First-principles data

[PBEsol] La4Pb3 (#220), substitutional Ga impurity at the Pb site (GaPb), 1 out of 12: density of states N(E) averaged over approximately EF ± 0.4 eV = 0.777 states/eV per atom
[r2SCAN0] ordered In0.4Ga0.6N (#160): computed widest band gap in the vicinity of the Fermi level = 2.139 eV, computed occupied-unoccupied gap = 2.139 eV; vs experiment: In0.4Ga0.6N (alloy, P63mc): band gap 2.05 eV (film, optical transmission)
[PBEsol] Mo3TlTe3 (P63/m), (0001) surface, 11.4 Å film: computed VBM–CBM gap = 0.00 eV
[PBE] ordered W0.5Mo0.5, (100)-oriented film, thickness ≈ 8 Å, Re substituted for the outermost Mo (remark: doubtful): density of states N(E) averaged over approximately EF ± 0.2 eV = 1.144 states/eV per atom
[PBEsol] Ba2ZrHfO6 (#225) (remark: doubtful): static k value = 52.7
[LDA] Cd3SSeTe (#8), (010) surface plane, film thickness 6.6 Å: E_vac − E_VBM = 5.75 eV
[PET-MAD-S 1.6 (machine-learned potential)] Mg (Fm-3m), (311) surface, 9.5 Å film: surface formation energy = 0.82 J/m²; vs experiment: Mg (P63/mmc): mean surface energy 0.79 J/m²
[rSCAN] AuAg9Bi2 (#65) (remark: doubtful: it includes the strain energy of another functional's geometry): formation energy = 0.06 eV atom⁻¹
[PBE] Co3NiSi8 (#65): density of states N(E) averaged over approximately EF ± 0.4 eV = 0.259 states/eV per atom
[MACE-MPA-0 (machine-learned potential)] WCo (#187): formation energy = 0.26 eV atom⁻¹
[r2SCAN] Ti2CN (P4/mmm), Sn substituting for Ti (next to 2 C and 4 N), 1 in 16: density of states N(E) averaged over approximately EF ± 0.4 eV = 0.278 states/eV per atom
[PET-OMAD-S (machine-learned potential)] ordered InP0.5As0.5 (#6): formation energy = -0.20 eV atom⁻¹
[HSE06@PBE] ordered Cd0.5Zn0.5S, (11-20)-oriented film, ~8 Å thick, indexed on the ordered crystal's axes: electron affinity = 3.65 eV
[PBE] TaNbW2 (C2/c), (001) surface, 6.9 Å film: density of states N(E) averaged over approximately EF ± 0.2 eV = 0.995 states/eV per atom
[BLYP] Ta2NbC3 (#164), (10-10) surface plane, film thickness 10.9 Å: work function Φ = 3.96 eV
[PBEsol] MoP4 (#15), (001) surface plane, film thickness 8.1 Å: work function Φ = 4.85 eV